DFT results

NiO2 (nickel dioxide) (space group R-3m, #166) by r²SCAN+U -> bulk modulus K 65 GPa
PtInSn (space group F-43m), (111) surface by RPBE -> energy of carbon adsorption with the revised Perdew–Burke–Ernzerhof (RPBE) functional 4.60 eV, RPBE Ead(CH3) 0.92 eV, energy of adsorption of C minus that of CH3 using the Hammer–Hansen–Nørskov revised PBE (RPBE) functional 3.68 eV
CsTi3SnBi3 (space group R-3m) by r²SCAN+rVV10 -> shear modulus 18 GPa, Young's modulus of elasticity 48 GPa
Al5La3O12 garnet by PBEsol ΔSCF, scaled to measurement -> estimated lowest 4f→5d absorption energy of Ce³⁺ 2.30 eV
RbNa2Th6Mg8P8N6H (space group I4/mmm) by r²SCAN -> calculated density 5.34 g/cm^3, energy above the lowest-energy combination of other phases -8 meV atom⁻¹, cohesive energy 4.72 eV/atom
SrRuO5 (space group P-1, #2) by r²SCAN -> calculated density 4.38 g/cm^3, energy above the lowest-energy combination of other phases 96 meV atom⁻¹, cohesive energy 4.64 eV/atom
YGd3SrSi3O13 (space group P63, #173) by r²SCAN (remark: the magnetic order is undecided) -> magnetic moment 0.0 μ_B/atom
Ba7Nb2O12 (barium niobium oxide) (space group R32, #155) by r²SCAN -> ΔHf -3.0 eV/atom
NiSi2 (space group Fm-3m) by GGA-PBEsol -> magnetic moment 0.0 μ_B/atom
Li2TiN2 (space group I41/acd) by r²SCAN -> ΔHf -1.2 eV/atom
AuBe5-type Ni5Zr, double counting: fixed, kelvin: 600, wavelength: 633 by r²SCAN+DMFT at 600 K with a fixed double counting -> paramagnetic gap from the DMFT optics calculation 0.0 eV, DMFT reflectance at 633 nm 65 %, DMFT absorption coefficient at 633 nm 81.9 per μm, ratio of DMFT to DFT optical spectral weight up to 0.5 eV 93 %, solar absorptivity of the planar metal surface from dynamical mean-field theory 37 %, DMFT-calculated visible light transmission (VLT) through a 10 nm metal layer 25 % [measured: Ni5Zr (AuBe5 type, F-43m): band gap 0 eV (a metal, no gap)]
Mg2K4SiAs4 (space group I-42m, #121) by r²SCAN+rVV10 -> magnetic moment 0.0 μ_B/atom
Fe3Ni4Zn intermetallic (space group P4/mmm, #123) by r²SCAN -> calculated density 8.54 g/cm^3, energy above the lowest-energy combination of other phases 35 meV atom⁻¹, cohesive energy 4.37 eV/atom, DOS at EF 0.49 per eV per atom
Cs2TlBiTe3 (cesium thallium bismuth telluride) (space group P213, #198) by r²SCAN+rVV10 -> computed band gap 1.5 eV
rock-salt HfN (space group Fm-3m) by r²SCAN+rVV10 -> mean surface energy of the equilibrium morphology 2.13 J/m^2, percentage of total facet area from the dominant form in the equilibrium morphology 61 %, particle flatness (Wulff model) 1, elongation ratio of the Wulff shape 1, equilibrium morphology sphericity 0.89, 5 nm particle formation energy -1.763 eV/atom
AgMg3GaTe5 (silver magnesium gallium telluride) (space group C2221, #20) by r²SCAN+rVV10 -> ΔHf -0.7 eV/atom
Al3ZnCu2PS5 (space group P-4, #81) by the study of doping limits (r²SCAN, against HSE06's band edges) -> EF − EV at the p-type doping limit 1.05 eV, n-type dopability limit below the conduction-band minimum (CBM) 1.05 eV, lower of the n-type and p-type doping limits 1.05 eV
LiInI2 (lithium indium iodide) (space group I-42d, #122), (110) face by r²SCAN+rVV10 -> valence band maximum below the vacuum level 5.5 eV
Zr5Y2O12S (space group P21/m, #11) by HSE -> computed band gap 4.6 eV
Sc2Ni2SnTe (space group I-42d) by HSE -> computed Eg (direct) 0.39 eV
Ca3TeO6 (calcium orthotellurate) (space group P21/c, #14), (101) face by r²SCAN -> surface energy γ 1.2 J/m^2
Fe3Ir2Ga intermetallic (space group Immm, #71) by r²SCAN -> V/N 13 Å3/atom
Cu4TiS4 (space group R3m) by HSE -> V/N 19 Å3/atom
Ni2GaAl intermetallic (space group P4/mmm, #123) by r²SCAN -> V/N 12 Å3/atom